First-principles data

Calculations on the (010) face of WTiO4 in Cmmm (13.9 Å thick) with DFT (LDA) yield an electronic density of states near the Fermi level (within about 0.2 eV) of 0.678 states/eV per atom.

With DFT-PBEsol, we obtain for the (001) surface of rock-salt TiN in Fm-3m (10.5 Å film) a ⟨dNN⟩ of 2.059 Å, a height difference between the highest and lowest nuclei in the film of 8.537 Å and a shortest interatomic contact of 1.992 Å.

Calculations on PtPdSe2S2 in P21/c with PET-MAD-S 1.6 (machine-learned potential) (remark: doubtful: it relaxed to a cell whose proportions differ from the given one's by over 8%) yield a volume per atom of 22.6 Å³/atom.

Calculations on a sheet of beta-GaS in P63/mmc (2 layers) with PBE+rVV10L yield a VBM depth below vacuum of 6.00 eV. As measured, GaS (P63/mmc) has an ionisation energy of 6.5 eV (ultraviolet photoemission in ultrahigh vacuum).

With DFT-PBEsol, we obtain for Co3NiGeSi3 in Amm2 a length of lattice vector a of 2.873 Å, a unit-cell edge length b of 6.655 Å, a lattice constant c of 9.523 Å, a crystallographic density Dx of 7.155 g/cm3, a ⟨dNN⟩ of 2.321 Å and a mean interatomic distance between nickel and its 6 nearest neighbouring atoms of 2.392 Å.

With vdW-DF, we obtain for the (110) surface of chalcopyrite AgGaS2 in I-42d (4.1 Å film) (remark: doubtful: it includes the strain energy of another functional's geometry) a surface formation energy of 0.40 J/m^2.

With rVV10, we obtain for a two-dimensional crystal of ordered W0.5Mo0.5Te2 in Cm (2 ML) (remark: doubtful) a VBM depth below vacuum of 4.93 eV.

Calculations on the (110) surface of CoAgAl2 in P4/mmm (8.1 Å film) with vdW-DF-C09 (remark: doubtful: it includes the strain energy of another functional's geometry) yield a surface formation energy of 1.81 J/m^2.

With Stillinger-Weber (force field), we obtain for the (11-20) face of CdHgZnS3 in P3m1 (8.0 Å thick) a surface formation energy of 0.88 J/m^2.

With DFT-PBE, we obtain for the (100) surface of CoPtNi in Imm2 (5.3 Å film) a work function φ of 4.75 eV.

With DFT (LDA), we obtain for GeSb2S2Te2 in R3m a polycrystalline shear modulus in the Voigt-Reuss-Hill approximation of 28.69 GPa, an aggregate Young's modulus Y (VRH) of 71.81 GPa, an elastic stiffness coefficient c11 of 95.25 GPa, an elastic stiffness coefficient c12 of 32.11 GPa, an elastic stiffness coefficient c13 of 32.54 GPa and an elastic stiffness coefficient c33 of 59.35 GPa.

Calculations on a neutral hafnium monovacancy in tetragonal HfO2 ((001)-oriented, in-plane biaxial strain of -3%, supercell size 24 atoms) with optB86b-vdW yield a net magnetic moment of the simulation cell (spin only) of 4 μB and a maximum local spin moment of 0.512 μB.